Computed values

CrRu2Zr [P4/mmm], (110) face, film thickness 8.9 Å; DFT (PBE); mean distance to the nearest neighbour: 2.602 Å; distance between the film's outermost nuclei: 7.067 Å; shortest distance between two atoms: 2.539 Å
GaIn3N4 [P3m1], neutral In vacancy (V(In)) (site 2 of 3), periodic cell with 32 atoms; DFT-LDA; net spin moment of the cell: 2.921 μB; largest spin moment on one atom: 0.737 μB
Ru2TaTi [P4/mmm], (110) face, film thickness 6.5 Å; AM05 (remark: doubtful: it includes the strain energy of another functional's geometry); surface energy: 2.74 J/m²
ZrSe2 [Pca21]; BLYP; theoretical widest gap near the Fermi level: 0.620 eV; theoretical gap between filled and empty levels: 0.620 eV [experiment: ZrSe2 (1T, P-3m1): band gap = 1.1 eV]
AsGaInN [P3m1], (11-20) face, film thickness 3.8 Å; DFT (PBE); electron affinity: 3.63 eV
rock-salt rubidium fluoride [Fm-3m], (001) face, film thickness 17.2 Å; HSE06@PBE; ionization potential: 7.44 eV
ZnCd3S4 [P-43m]; Stillinger-Weber (force field); bulk modulus: 65 GPa
HfTi2 [C2/m], (110) face, film thickness 8.8 Å; DFT (PBE); mean distance to the nearest neighbour: 2.765 Å; distance between the film's outermost nuclei: 7.425 Å; shortest distance between two atoms: 2.648 Å
GeN8Si5 [Pm]; PW91 (remark: doubtful: it includes the strain energy of another functional's geometry); energy of formation: -0.93 eV per atom
LiMgPtSn [F-43m]; DFT (PBEsol); density of states within about 0.4 eV of the Fermi level: 0.261 states/eV per atom
ditantalum pentoxide [Cmmm], (100) face, film thickness 5.8 Å; PW91 (remark: doubtful: it includes the strain energy of another functional's geometry); surface energy: 0.73 J/m²
GeSi5 [I-4m2], neutral Ge vacancy (V(Ge)), periodic cell with 30 atoms; DFT (PBEsol); mean outward shift of the defect site's first shell of neighbours: -0.427 Å; largest shift of a host atom: 0.510 Å
BaIn3NaP4 [P-43m]; rSCAN (remark: doubtful: it includes the strain energy of another functional's geometry); energy of formation: -0.36 eV per atom
O4SnTi [Cmmm]; r2SCAN meta-GGA; theoretical band gap: 2.16 eV
BiGaIIn [P63mc]; MACE-MPA-0 (machine-learned potential); energy of formation: -0.12 eV per atom
open-framework elemental silicon (Si24) [Cmcm], neutral Si self-interstitial (Si(i)), 36-atom simulation cell, with respect to the elemental phases; optB86b-vdW (remark: doubtful: it includes the strain energy of another functional's geometry); defect formation energy: 2.23 eV
Sn4Se5S3 [Cm], sheet, 1 layer; r2SCAN+D3(BJ); cleavage energy: 0.29 J/m²
bulk Janus 3R-MoSSe; optB86b-vdW; hole mass (harmonic mean over directions): 0.763 m_e
Cd6SeTe5 [Cm]; GLLB-SC; hole mass (harmonic mean over directions): 0.247 m_e
4H-germanium; DFT (PBE); volume: 23.9 Å³ per atom [experiment: Ge (Fd-3m): volume = 22.63 Å³/atom (298 K, diffraction)]
B4MoNb [P6/mmm], neutral Mo-on-Nb antisite defect (Mo(Nb)), 24-atom simulation cell, with respect to the elemental phases; MACE-MPA-0 (machine-learned potential); defect formation energy: 1.36 eV
CoCuPt2 [Pmmm], (110) face, film thickness 8.6 Å; DFT (PBEsol); mean distance to the nearest neighbour: 2.564 Å; distance between the film's outermost nuclei: 6.513 Å; shortest distance between two atoms: 2.504 Å
GeSi7Ti8 [C2/m], neutral Si vacancy (V(Si)) (site 1 of 5), periodic cell with 32 atoms; DFT (PBEsol); density of states within about 0.4 eV of the Fermi level: 0.678 states/eV per atom
ferroelectric LiNbO3 [R3c], (11-20) surface, 5.2 Å film; r2SCAN meta-GGA; electron affinity: 3.34 eV [experiment: LiNbO3 (R3c): electron affinity = 1.5 eV]
β-CdH2O2, 2D form, 1L nanosheet; r2SCAN+rVV10; height between the outermost atoms: 4.150 Å; lattice constant a: 3.504 Å
HfN3TiZr [P3m1]; r2SCAN meta-GGA; energy of formation: -1.96 eV per atom
PbSb2O6-type SrSb2O6 [P-31m], neutral Sb vacancy, 27-atom cell; r2SCAN meta-GGA; net spin moment of the cell: 5 μB; largest spin moment on one atom: 0.685 μB
Zr2CS MAX phase [P63/mmc], Ti substituting for Zr, 1 in 16; PET-MAD-S 1.6 (machine-learned potential); substitution energy: 0.53 eV
O4SiSn [I41/amd], (110) face, film thickness 9.3 Å; DFT (PBE); mean distance to the nearest neighbour: 1.737 Å; distance between the film's outermost nuclei: 8.958 Å; shortest distance between two atoms: 1.644 Å
InAl2As3 [P3m1], neutral As vacancy (next to 3 Al and 1 In), 54-atom cell; PBE0 (remark: doubtful); net spin moment of the cell: 1 μB
θ-tantalum(III) nitride, (11-20) face, film thickness 7.3 Å; DFT (PBEsol); mean distance to the nearest neighbour: 2.133 Å; distance between the film's outermost nuclei: 5.670 Å; shortest distance between two atoms: 2.048 Å
Pb4SeTe3 [Pm-3m]; LAK (remark: doubtful: the cell and its end members may not have kept one structure); energy of mixing from PbTe and PbSe in the Fm-3m structure: 24.99 meV/atom